Computed values

CoMn2NbO6 in P1 | HSE (remark: doubtful: it includes the strain energy of another functional's geometry) | formation energy: -2.1 eV/atom
A15 SnNb$_3$ | r²SCAN | formation energy: -0.2 eV/atom [measured: NbSn0.3333 (alloy, Pm-3n): formation enthalpy -21.59 kJ/mol (298 K, Knudsen effusion mass spectrometry at high temperature)]
NiCoRu$_5$ in #160 | GGA-PBEsol | formation energy: 0.2 eV/atom
Rh$_{12}$V$_3$Ti in #229 | r²SCAN | formation energy: -0.5 eV/atom
AlB$_3$NP$_3$ in #6 | MACE-MPA-0 (machine-learned potential) | formation energy: -0.2 eV/atom
AgH$_4$C$_2$N$_3$S$_2$ in #14 | r2SCAN+D3(BJ) | formation energy: -0.2 eV/atom
Ga$_5$PtLa$_3$ in #189 | PET-OMat-S (machine-learned potential) | formation energy: -0.7 eV/atom
Mn4Pd3Ni in I4/mmm | MACE-MPA-0 (machine-learned potential) (remark: doubtful: it relaxed to a cell whose proportions differ from the given one's by over 8%) | formation energy: -0.2 eV/atom
Nb$_5$Sb in #65 | PET-MAD-S 1.6 (machine-learned potential) | formation energy: -0.2 eV/atom
MnLiNa$_2$H$_6$ in #164 | RPA@PBEsol (remark: doubtful: it includes the strain energy of another functional's geometry) | formation energy: -0.2 eV/atom
CuRu$_4$Mo in #97 | r²SCAN | formation energy: 0.4 eV/atom
Be2Si2P3As in Pm, P1 order with 50% unlike pairs | PET-OMat-S+D3(BJ) (machine-learned potential) | formation energy: -0.3 eV/atom
MoWSe$_4$ in #38 | r2SCAN+D3(BJ) | formation energy: -0.7 eV/atom
C$_{14}$H$_{12}$N$_2$O$_4$ in #2 | r2SCAN+D3(BJ) | formation energy: -0.3 eV/atom
Pb$_2$SbTe$_2$Se in #6 | DFT-LDA (remark: doubtful: it includes the strain energy of another functional's geometry) | formation energy: -0.1 eV/atom
PbCs$_2$F$_6$ in #225 | r²SCAN | formation energy: -2.6 eV/atom